Calculated properties

ZrS₂(010) [P2₁/c] (6.3-Å-thick slab) was studied in DFT (PBEsol), where its ionization energy equals 4.40 eV. In experiments on ZrS2 (P-3m1), the ionisation energy is 6.9 eV (single crystal, (001) face, photoemission threshold).
Within DFT (r2SCAN), Ti₃Zr₂HfN₆ [Cm] is found to have an energy of formation of -1.90 eV/atom.
Within rev-vdW-DF2, a neutral Li interstitial in 1T-TiSe2 [P-3m1] (under -3.6% of biaxial strain in the (0001) plane, 27-atom cell, Ti-rich) (remark: doubtful: it includes the strain energy of another functional's geometry) is found to have a defect formation energy of -1.21 eV.
Cl incorporated on the S sublattice (site 3 of 5) in ZrHf₃S₅Se₃ [Pm] (1/10 substitution) was studied in DFT (PBE) (remark: doubtful: it includes the strain energy of another functional's geometry), where its substitution energy equals -0.11 eV.
The (110) surface of zinc-blende GaAs [F-43m] (12.2 Å film) was studied in DFT (r2SCAN), where its electron affinity equals 3.94 eV. Experimentally, it has an electron affinity of 4.07 eV (single crystal, (110) face, photoelectric threshold minus gap).
Zr incorporated on the Hf sublattice (site 1 of 2) in VHf₃N₄ [R3̄m] (8.33% Zr-doped) was studied in RPBE (remark: doubtful: the cells may differ in a second way, such as a distortion that only some of them made, so their differences needn't come from the stated change), where its density of states within about 0.4 eV of the Fermi level equals 0.381 states/eV per atom.
Bi substituting for S (site 1 of 3) in TaMoS3Se [P3m1] (1 in 12) was studied in rev-vdW-DF2, where its density of states within about 0.4 eV of the Fermi level equals 0.301 states/eV per atom.
A neutral Ca vacancy in CaCu2O3 [Pmmn] (24-atom cell) was studied in DFT (PBE), where its density of states within about 0.4 eV of the Fermi level equals 0.396 states/eV per atom.
Zn₂SrBaO₂S₂(010) [Amm2] (9.6-Å-thick slab) was studied in DFT (PBEsol), where its mean distance to the nearest neighbour equals 2.188 Å, its distance between the film's outermost nuclei equals 8.309 Å and its shortest distance between two atoms equals 1.846 Å.
Within DFT (PBEsol), a (001) surface slab of ThSb (~13 Å thick) is found to have a density of states within about 0.2 eV of the Fermi level of 0.801 states/eV per atom.
Within DFT (PBEsol), TaCrO₄(010) [Cmmm] (6.6-Å-thick slab) (remark: doubtful: differences from other cells or methods may come from unequal k-meshes, smearings or other settings) is found to have a largest spin moment on one atom of 2.266 μB.
Ge₆Si [P1̄] was studied in DFT (PBEsol), where its calculated gap between filled and empty levels equals 0.077 eV.
Within revPBE+D3(BJ), HgKSb(112̄0) [P6₃/mmc] (9.6-Å-thick slab) (remark: doubtful: it includes the strain energy of another functional's geometry) is found to have a surface energy of 0.53 J/m2.
Within DFT (PBE), Cd₂SeS(100) [Pmn2₁] (4.3-Å-thick slab) is found to have a surface energy of 0.24 J/m2.
The (100) surface of NbP [I41md] (10.0 Å film) was studied in DFT (PBE), where its work function equals 4.64 eV.
Within DFT (PBE), MnP-type ZrTe(001) (3.5-Å-thick slab) is found to have a work function of 4.02 eV.
Within HSE06@PBE, CaSrSi [Pnma] is found to have a calculated band gap of 0.85 eV.
MoFeSi₂(100) [P2₁] (9.3-Å-thick slab) was studied in DFT (PBEsol), where its work function equals 3.94 eV.
Ga₂NbSc(110) [P4/mmm] (4.1-Å-thick slab) was studied in DFT (PBEsol), where its density of states within about 0.2 eV of the Fermi level equals 0.839 states/eV per atom.
Pt4S2SbSe5 [Cm] (close pair) was studied in DFT (PBE) (remark: doubtful: it includes the strain energy of another functional's geometry), where its interaction energy of the pair (negative for attraction) equals -0.178 eV.
Within DFT (PBEsol), a two-dimensional structure of NbS₂ is found to have a work function of 6.11 eV.
A neutral vacancy on the S sublattice in In₄Se₃S [P3m1] (32-atom simulation cell, with respect to the elemental phases) was studied in PET-OMat-S+D3(BJ) (machine-learned potential), where its defect formation energy equals 2.61 eV.
Within DFT (PBEsol), the (010) surface of In2SbBi [P21/m] (7.2 Å film) (remark: doubtful: the cells may differ in a second way, such as a distortion that only some of them made, so their differences needn't come from the stated change) is found to have a work function of 4.06 eV.
Pd2TeSeS2 [Pc] was studied in DFT (PBEsol), where its density equals 6.344 g/cm³, its mean distance to the nearest neighbour equals 2.331 Å, its lattice constant a equals 5.717 Å, its lattice constant b equals 5.828 Å, its lattice constant c equals 7.599 Å and its β of the conventional cell equals 91.28 °.